According to MACE-MPA-0 (machine-learned potential), rock-salt HfN (Fm-3m) (+0.75% (001) biaxial strain) (remark: without LO-TO splitting) has a highest zone-center phonon frequency of 399 cm⁻¹. At the MACE-MPA-0 (machine-learned potential) level, Ba2VTaO6 (P4/mmm) shows a volume of 14.0 Å³ per atom. At the HSE06@PBE level, a nanosheet of GaTe (at the lattice parameters of GaSe) shows a theoretical smallest direct gap of 2.955 eV. According to PBE, TaN (P63mc) (at 8 GPa) has a lattice constant a of 3.108 Å, a lattice constant c of 6.085 Å, a density of 12.72 g/cm³, a mean distance to the nearest neighbour of 1.962 Å and a mean distance from the Ta site to its 4 nearest neighbours of 2.061 Å. In experiments on TaN (phase not stated) at ambient pressure, the density is 13.7 g/cm³ (bulk). At the HSE06 level, wurtzite InP (P6_3mc) shows a theoretical smallest direct gap of 1.719 eV. As measured, InP (P63mc) has a band gap of 1.42 eV (nanostructure, 300 K, photoluminescence). At the HSE06@PBE level, ordered Ga0.5Al1.5O3 (Pm) (+2.4% (001) biaxial strain) shows a theoretical smallest direct gap of 4.728 eV. When Ga0.5Al1.5O3 (alloy, R-3c) is measured, the band gap is 7.88 eV (film, XPS energy-loss onset). According to PBEsol, ordered In0.5Ga0.5N (R-3m) has a mean electron effective mass of 0.27 electron masses. According to PBE, Pt3Ta2Se8 (Pbam) has a theoretical smallest direct gap of 0.554 eV. At the PBE level, DyBi2O4F (P4/mmm) (remark: doubtful) shows a density of states within about 0.2 eV of the Fermi level of 0.968 states/eV per atom. At the PBEsol level, cubic CrN (remark: not the ground state) shows a volume of 8.4 Å³ per atom. When it is measured, the volume is 8.92 Å³/atom (diffraction). At the revPBE level, MnAs2O6 (P-31m) shows a volume of 11.2 Å³ per atom. At the PW91 level, CoAuCu (P3m1) shows a density of states within about 0.2 eV of the Fermi level of 0.869 states/eV per atom and a largest spin moment on one atom of 1.795 μB. At the r2SCAN level, Zr2Ti2NbN5 (Immm) shows a longest distance from Zr to its first shell of neighbours of 2.295 Å. At the r2SCAN level, Pb2ZrTiO6 (Pmm2) (started as Pmm2) (remark: without LO-TO splitting) shows a highest zone-center phonon frequency of 729 cm⁻¹. At the PBE+D3 level, perovskite CdSnO3 shows a volume of 12.7 Å³ per atom. At the PBE level, SnSiO4 (C2) shows a hole mass (harmonic mean over directions) of 2.040 m_e.